crystal	symmetry	case	functional	remark	result	measured
YCoGe2	Cmcm	-	SOGGA	-	density of states within about 0.2 eV of the Fermi level 0.490 states/eV per atom	-
NaCl-type GaTe(110) surface	-	4.1 Å thick layer	r²SCAN	-	work function 4.9 eV	-
PtGeS(100) surface	Pca2_1	11.7 Å thick layer	r²SCAN	-	surface energy 1.3 J/m²	-
VPt3S3Se5	Cm	two-dimensional structure, 2 monolayers	rVV10	-	net magnetic moment 0.1 μB per atom	-
RuRhAl2	Fm-3m	-	MVS	-	density of states within about 0.2 eV of the Fermi level 0.272 states/eV per atom; mean Fermi velocity 8.427 10⁵ m/s	-
Ba2Pt6BGe	R-3m	point defect S_B, on 1 of 4 sublattice sites	MACE-MPA-0 (machine-learned potential)	doubtful	substitution energy 0.4 eV	-
LaHfAu2Ga2	Amm2	point defect V_Au^0, 24-atom supercell	AM05	doubtful: the average over energy may be far from the value at the Fermi level itself, and can even change the other way	density of states within about 0.4 eV of the Fermi level 0.665 states/eV per atom	-
Ta2NbGa2(100) surface	P4/mbm	3.4 Å thick layer	GGA-PBEsol	-	density of states within about 0.2 eV of the Fermi level 0.952 states/eV per atom	-
SrInN	-	(100) film, about 10 Å thick (on the ordered crystal's own axes), with Tl for the outermost In	rev-vdW-DF2	-	work function 3.4 eV	-
Al2B3As3Sb2	C2	point defect Sn_Al (site 2 of 2), on 1 of 10 sublattice sites	r2SCAN+D3(BJ)-ATM+SOC	-	density of states within about 0.4 eV of the Fermi level 0.185 states/eV per atom	-
gamma-SrRh2As2(101) surface	-	19.1 Å thick layer	GGA-PBEsol	-	density of states within about 0.2 eV of the Fermi level 0.504 states/eV per atom	-
AuPb3	I-42m	-	HSE12s	-	theoretical band gap 0.0 eV	band gap 0 eV (a metal, no gap)